Formula  Symmetry  Case  Functional  Remark  Result  observed
TiSnS4  Imma  -0.5% uniaxial strain along [001]  DFT (PBE)  -  volume 22.4 Å³/atom  -
Al₃In₅P₇As  Cm  +3% biaxial strain parallel to (001)  PBE0@PBE  -  theoretical band gap 2.43 eV  -
face-centered cubic Pb  -  P = 2 GPa  PET-OMAD-S (machine-learned potential)  -  volume 28.7 Å³/atom  Pb (Fm-3m) at ambient pressure: volume = 30.32 Å³/atom (diffraction)
FeMnTa₂  P4/mmm  -  DFT (PBE)  -  density 13.68 g/cm³; mean distance to the nearest neighbour 2.650 Å; lattice constant a 3.068 Å; lattice constant c 6.098 Å; mean distance from the Ta site to its 8 nearest neighbours 2.651 Å  -
rock salt MgSe  Fm3̄m  -  r2SCAN meta-GGA  -  hole mass (harmonic mean over directions) 0.405 m_e  -
Zn₃Cd₂CuO₆  P3m1  -  PET-OMat-S (machine-learned potential)  -  elastic constant C44 24.26 GPa; Poisson's ratio (Hill average) 0.384; longitudinal speed of sound in a polycrystal 5.014 km/s; transverse speed of sound in a polycrystal 2.176 km/s; elastic Debye temperature 305.7 K  -
AuHO₂  -  freestanding sheet, -0.75% uniaxial strain along the shortest lattice vector  r2SCAN meta-GGA  doubtful  electron affinity 5.00 eV  -
ZrHf₂CN₂  Imm2  +2% biaxial strain parallel to (001)  DFT-LDA  -  theoretical band gap 0.00 eV  -